First-principles data

compound  space group  functional  remark  theoretical energy gap [eV]  measured
Na1 O8 Sb1 V2  C2/m, #12  HSE06  -  4.24  -
Sr3Nb2MoO9  P-3m1  r²SCAN+U  -  0.00  -
Cr1 Mn1 Pt6  P4/mmm, #123  r2SCAN  -  0.00  -
Am2 Cr1 O4  I4/mmm, #139  r²SCAN+U  -  0.00  -
Cs2 F6 Mg1 V1  Fm-3m, #225  HSE06  -  4.91  -
Y2Pt6Sn  C2/m  r2SCAN  -  0.00  -
Ti3Ta3Pt2  R32  r2SCAN  -  0.00  -
Bi1 Ga1 Mg1  Pnma, #62  HSE06  -  0.00  -
F6 Hg2 Sn1  P-1, #2  HSE06  -  3.39  -
Al1 Fe1 Rh1 Ta1  F-43m, #216  r2SCAN  -  0.00  -
Ir2 Sr1  P6_3/mmc, #194  HSE06  -  0.00  Ir2 Sr1 (Fd-3m): band gap = 0 eV (a metal, no gap)
HoCuIn  P-62m  r2SCAN  4f levels left out  0.00  -
Li2CeCoF8  Cmmm  HSE06  -  1.70  -
Cu1 F8 Hg2  C2/m, #12  r2SCAN  -  0.00  -
spinel cadmium chromium selenide  Fd-3m, #227  HSE06  -  1.26  optical gap = 1.32 eV (spinel, absorption edge)
Ag1 In1 Sn1  Cm, #8  HSE06  -  0.00  -